Calculated properties

1. monoclinic PtSSe (C2/m, #12), -1.6% (001) biaxial strain: LDA energy relative to the unstrained cell 6.556 meV/atom, mean in-plane stress, positive in tension -3.765 GPa
2. hexagonal GST-147: HSE06@PBE (remark: doubtful: the step to a band edge, which was taken from another method's bands, may not hold here) calculated band gap 0.26 eV [experiment: GeSb4Te7 (amorphous): optical gap = 0.5 eV (film, optical transmission)]
3. monoclinic AlB5N6 (Cm, #8), at 8 GPa: LDA longest distance from N to its first shell of neighbours 1.804 Å, change in volume -2.170 %
4. monoclinic ordered PdNiGe0.5Si1.5 (Pm, #6), (010)-plane biaxial strain: -3.6%, cell clamped out of plane: PBE density of states within about 0.2 eV of the Fermi level 0.250 states/eV per atom, mean in-plane stress, positive in tension -13.47 GPa
5. CuGaSeTe (I212121), +2% biaxial strain in the (001) plane: LDA lowest optical phonon at the zone centre (negative if imaginary) 59.32 cm⁻¹
6. Cd4HgTe5 (Imm2): PBEsol hole mass (harmonic mean over directions) 0.081 m_e, shear modulus (Hill average) 14.14 GPa, Young's modulus (Hill average) 38.10 GPa
7. tetragonal manganese selenide (MnSe) (I-4m2, #119): MACE-MPA-0+D3(BJ) (machine-learned potential) (remark: doubtful) bulk modulus 38 GPa
8. 4H-zinc sulphide, -0.8% (0001) biaxial strain: HSE03 calculated band gap 3.30 eV [experiment: unstrained ZnS (4H, P63mc): band gap = 3.85 eV]
9. ZrCl4 (P2/c), -3% uniaxial strain along [100]: optB88-vdW volume 25.6 Å³/atom [experiment: unstrained ZrCl4 (P2/c): volume = 27.82 Å³/atom (diffraction)]
10. tetragonal PbFeCO2 (P4/mmm, #123): PBE density 8.462 g/cm³, mean distance to the nearest neighbour 2.101 Å, lattice constant a 4.009 Å, lattice constant c 3.749 Å, mean distance from the Pb site to its 12 nearest neighbours 2.775 Å
11. GaAl6BSb8 (P-42m): PBE density 4.419 g/cm³, mean distance to the nearest neighbour 2.582 Å, lattice constant a 6.115 Å, lattice constant c 12.23 Å, mean distance from the Sb site to its first shell of neighbours 2.620 Å
12. In2AlP2As (Cm), -2% uniaxial strain along [010]: PBEsol lattice constant a 13.63 Å, lattice constant b 4.018 Å, lattice constant c 5.862 Å, density 4.500 g/cm³, mean distance to the nearest neighbour 2.439 Å, shortest distance from Al to its first shell of neighbours 2.359 Å
13. rhombohedral Mn2Ni4TlGa (R-3m, #166): MACE-MPA-0 (machine-learned potential) shear modulus (Hill average) 38.33 GPa, Young's modulus (Hill average) 104.4 GPa, elastic constant C11 234.9 GPa, elastic constant C12 90.03 GPa, elastic constant C13 87.64 GPa, elastic constant C33 159.8 GPa
14. monoclinic GeSn2N4 (P21/m, #11), uniaxial strain ε = +2% along [001]: r²SCAN electron effective mass 0.14 m_e
15. orthorhombic KScZr2O6 (Amm2, #38): mBJ calculated smallest direct gap 4.795 eV
16. trigonal ordered In0.75Ga0.25Se0.75S0.25 (P3m1, #156), -2.4% (0001) biaxial strain: PBE+D3(BJ) hole mass (harmonic mean over directions) 0.245 m_e, energy relative to the unstrained cell 9.706 meV/atom, mean in-plane stress, positive in tension -2.325 GPa